Simulation summary

Within SevenNet-0 (machine-learned potential), HfCu₅Au₄ in C2/m is found to have a lowest zone-centre optic mode frequency (negative when imaginary) of 41.90 cm-1.

Within DFT-LDA, Hf₃SnSi in Cmmm (remark: doubtful: it includes the strain energy of another functional's geometry) is found to have an E_form of -0.60 eV/atom.

Within r2SCAN+rVV10, Si₆H₁₈F₂N₂Pd in C2/m is found to have an average first-shell bond length around the Si site of 1.485 Å.

Ta₆MoW₄Rh in Imm2 was studied in r2SCAN meta-GGA, where its crystal density equals 16.83 g/cm^3, its average nearest-neighbor distance equals 2.776 Å, its unit-cell parameter a equals 4.552 Å, its lattice parameter b equals 6.425 Å, its lattice constant c equals 13.63 Å and its average Rh-site bond length (8 nearest neighbors) equals 2.796 Å.

Within GAM, Fe₅GaIn₂ in P4/mmm (under 10 GPa pressure) is found to have a DOS near EF (about ±0.4 eV) of 0.842 states/eV per atom, a spin polarisation in the vicinity of the Fermi level of -63.21 % and a highest spin magnetic moment among all atomic sites of 2.924 μB.

Within DFT (PBEsol), Ta₂Cr in I4/mmm (uniaxial [110] strain of +1%) is found to have a calculated bandgap of 0.00 eV.

In₃BN₂P₂ in P3m1 was studied in MS1, where its volume equals 17.2 Å³ per atom.

Within r2SCAN meta-GGA, WCoNi₂Si₅ in Imm2 is found to have a volume of 13.3 Å³ per atom.

Au₈In₂SnPbSb₄ in Cmmm was studied in DFT (PBEsol), where its DOS near EF (about ±0.4 eV) equals 0.432 states/eV per atom.

Within DFT (PBEsol), PtCu₃Al in Imm2 is found to have a bulk elastic modulus of 175 GPa.

Pd₅Ag₂S in I4mm was studied in MS-B86bl, where its E_form equals -0.03 eV/atom.

NbGe2 in I4/mmm (-1.5% biaxial strain in the (001) plane) was studied in r2SCAN+D3(BJ)-ATM+SOC, where its DOS near EF (about ±0.2 eV) equals 0.277 states/eV per atom, its Fermi velocity averaged over the Fermi surface equals 7.458 10⁵ m/s, its ΔE vs. the undeformed cell equals 8.307 meV atom⁻¹ and its half-trace of the in-plane stress tensor (compression negative) equals -5.551 GPa.

AuMgBi in P3m1 was studied in MACE-MPA-0 (machine-learned potential) (remark: without LO-TO splitting), where its highest Γ-point phonon frequency equals 216 cm-1.

Within PET-OMat-S+D3(BJ) (machine-learned potential), LiBGeS₄ in I4̄ (I4̄ ordering, 100% unlike pairs) is found to have a volume of 18.5 Å³ per atom.

Within r2SCAN meta-GGA, Fe₇Ge in Fm3̄m (in the Ni₇Ge lattice) is found to have an average nearest-neighbor distance of 2.482 Å and an average Fe-site bond length (12 nearest neighbors) of 2.482 Å.

CaTa2Sb2O11 in Cm was studied in DFT (PBEsol), where its electron band mass equals 0.47 m_0.

Within r2SCAN+rVV10, FeS₆F₂ in P1̄ (ferromagnetic (001) planes stacked antiferromagnetically) is found to have a crystal density of 2.881 g/cm^3 and an average nearest-neighbor distance of 1.999 Å.

Zr₄Ru₂NiGa in R3̄m was studied in r2SCAN meta-GGA, where its DOS near EF (about ±0.2 eV) equals 0.751 states/eV per atom.

Within rev-vdW-DF2, SO₂ in P4₂/mbc is found to have an onset of the high-absorption region (α ≥ 10/μm) of 4.470 eV, a reflectance (589 nm) of 11.33 %, a n at 589 nm of 2.015, a k (589 nm) of 0.000, a n at 193 nm of 1.921 and a k (193 nm) of 1.303. In experiments on SO2 (Aea2), the refractive index is 1.48 (film, at 670 nm, 85 K, two-angle laser interferometry).

Pt₇Ni in Fm3̄m (ferromagnetic) was studied in DFT (PBEsol), where its unit-cell parameter a equals 7.753 Å, its crystal density equals 20.30 g/cm^3 and its average nearest-neighbor distance equals 2.741 Å.

Within DFT-LDA, Co3Al2 in P4/mmm (+1.5% biaxial strain in the (001) plane, other dimensions held) is found to have a magnetic moment of 0.38 Bohr magnetons per atom.

Within MS2, Cs2RbTl3I6 in C2/m (remark: doubtful: it includes the strain energy of another functional's geometry) is found to have an E_form of -1.18 eV/atom.

ThBi in R3̄m (uniaxial [0001] strain of +2%) was studied in DFT (PBEsol) (remark: doubtful), where its ΔE vs. the undeformed cell equals 2.759 meV atom⁻¹.

Within r2SCAN meta-GGA, Ti8Si2C3N in Cm is found to have a shortest N–neighbor distance in the first coordination shell of 2.073 Å and a longest N bond length in the first coordination shell of 2.207 Å.

Within AM05, CrB-type VB is found to have a DOS near EF (about ±0.2 eV) of 0.307 states/eV per atom and a Fermi velocity averaged over the Fermi surface of 4.023 10⁵ m/s.

YAu₂Zn₅ in Immm (+1.5% biaxial strain parallel to (001)) was studied in DFT (PBEsol), where its DOS near EF (about ±0.2 eV) equals 0.367 states/eV per atom, its ΔE vs. the undeformed cell equals 2.424 meV atom⁻¹ and its half-trace of the in-plane stress tensor (compression negative) equals 1.516 GPa.

Within HSE06 hybrid DFT, ScInPbCl₆ in P312 is found to have a calculated smallest valence-to-conduction band gap at the same k-point of 3.990 eV and a directionally averaged hole effective mass (harmonic mean) of 1.600 m_0.

K₂AuCuTe₂ in C2/m was studied in r2SCAN meta-GGA, where its directionally averaged hole effective mass (harmonic mean) equals 0.364 m_0.

Within rev-vdW-DF2, Ga2TeS in R3m is found to have a bulk elastic modulus of 28 GPa.

C₄H₂₀Cl₆Ir₂O₆ in P1̄ (uniaxial [100] strain of +1.5%) was studied in HSE06+D3, where its longest C bond length in the first coordination shell equals 1.091 Å and its mean transverse strain ε_trans equals -0.293 %.

W₃ReMn₈ in P3m1 was studied in r2SCAN meta-GGA, where its E_form equals 0.19 eV/atom.

Mn2AlInN in P4/mmm was studied in SevenNet-l3i5 (machine-learned potential), where its volume equals 12.4 Å³ per atom.